tetragonal Sn2CrTe2F2 (P-4m2) by r2SCAN meta-GGA (remark: not the ground state) → net moment 0.00 μB per atom
hexagonal VPd3 (P63/mmc), +1.5% biaxial strain in the (0001) plane, other dimensions held by DFT (PBEsol) → net moment 0.27 μB per atom
cubic CoNi (Pm-3m) by LAK → net moment 1.35 μB per atom [observed: Co0.5Ni0.5 (alloy, fcc, Fm-3m): saturation moment per atom = 1.173 μB (298 K)]
trigonal Ta2WVTe8 (P3m1), +1.6% biaxial strain in the (0001) plane, other dimensions held by rev-vdW-DF2 (remark: doubtful) → net moment 0.08 μB per atom
tetragonal O (P41212), at 4 GPa by PBEsol+D3 → net moment 1.00 μB per atom
Fe2AlB2 MAB phase, +3.6% uniaxial strain along [100] by DFT (PBEsol) → net moment 0.47 μB per atom [observed: unstrained Fe2AlB2 (Cmmm): saturation moment per atom = 0.48 μB (2 K, saturation magnetisation)]
monoclinic CoNi2Cu3Al6 (Pm), +1.5% biaxial strain in the (001) plane by r2SCAN meta-GGA → net moment 0.06 μB per atom
orthorhombic Co3Pd5 (Pmm2) by HSE06 hybrid DFT (remark: doubtful: the cell isn't fully relaxed) → net moment 1.00 μB per atom
FeZnGe2O6 (R3) by DFT (PBEsol) → net moment 0.40 μB per atom
WCo7 (Fm-3m), +2% biaxial strain in the (001) plane by DFT-LDA → net moment 0.86 μB per atom
MgCu2ZnO4 (Pmm2) by HSE06 hybrid DFT → net moment 0.25 μB per atom
SrMoFeP2 (I-4m2), spins parallel by DFT-LDA → net moment 0.31 μB per atom
orthorhombic Mn3Cu2Mg3 (Immm) by DFT (PBEsol) → net moment 1.30 μB per atom
monoclinic K2NiPbO4 (P2/m), spins alternating (100) planes by HSE06 hybrid DFT → net moment 0.00 μB per atom
monoclinic NiB2O4 (C2/c), spins parallel by PBEsol+U → net moment 0.29 μB per atom
tetragonal Ni5Co2Sn (I4/mmm) by v2-sregTM → net moment 0.67 μB per atom
rhombohedral CrGaF6 (R-3) by LDA+U → net moment 0.38 μB per atom
L10 PtFe (P4/mmm), -0.8% biaxial strain in the (001) plane by r2SCAN+rVV10 (remark: not the ground state) → net moment 0.00 μB per atom [observed: unstrained PtFe (P4/mmm): net moment = 1.7 μB/atom]
Ni3Cd (Pmm2), on the lattice of Ni3Ag by r2SCAN meta-GGA → net moment 0.37 μB per atom
tetragonal UPSe (P4/nmm) by DFT (PBEsol) → net moment 0.70 μB per atom [observed: UPSe (I4/mmm): saturation moment per atom = 0.3433 μB (5 K, spontaneous moment from easy-axis magnetisation)]
tetragonal PrSCl (P4/nmm) by PBEsol+SOC → net moment 0.65 μB per atom
tetragonal Ti10Mn8FeRu (I4/mmm) by EV93 → net moment 0.26 μB per atom
ZrNbCr2Ge2 (P4mm) by DFT-LDA → net moment 0.11 μB per atom
hexagonal CrV3C2N2 (P-6m2) by DFT (PBEsol) → net moment 0.06 μB per atom